DFT results

Formula, Symmetry, System, Method, Remark, Calculated smallest direct gap [eV], observed
2H-WSe2, -, -, LDA, -, 1.549, "smallest direct gap = 1.69 eV (as the energy of the A exciton, extrapolated to 0 K, by reflectance contrast spectroscopy, on a flake 20 nm thick)"
Se, P3121, -, PBEsol, -, 0.432, smallest direct gap = 1.95 eV (at an unstated temperature)
BiCs3, Fm-3m, using the Cs3Sb cell parameters, WC, -, 0.796, -
marcasite-type FeSe2, -, -, GW (G0W0 from PBE), doubtful, 0.816, -
ordered W0.75Mo0.25S0.75Se1.25, Cm, (100) in-plane biaxial strain of -0.8%, PBE+D3(BJ), -, 1.212, -
Mo2WSi6, C222, -4.5% axial strain in the [010] direction, HSE06, -, 1.016, -
GaInO3, R3c, (11-20) in-plane biaxial strain of +0.8%, HSE06@PBE, -, 3.263, "unstrained GaInO3 (β-Ga2O3 type, C2/m): band gap = 3.3 eV (approximate)"
ordered In0.5Ga0.5P0.5As0.5, R3m, (0001) in-plane biaxial strain of +1%, HSE06@PBE, -, 0.469, -
MgSr2BaGe2O8, P-3m1, -, HSE06@PBE, -, 5.467, -
TaAgO3, R-3c, +1.5% axial strain in the [1-100] direction, HSE06@PBE, -, 3.861, -
SnO2, -, "two-dimensional (2D) nanosheet, -1% in-plane uniaxial strain perpendicular to the shortest lattice vector", PBE, -, 3.200, -
Hf2SiN4, I-42d, (001) in-plane biaxial strain of -2.4%, PBE, -, 1.617, -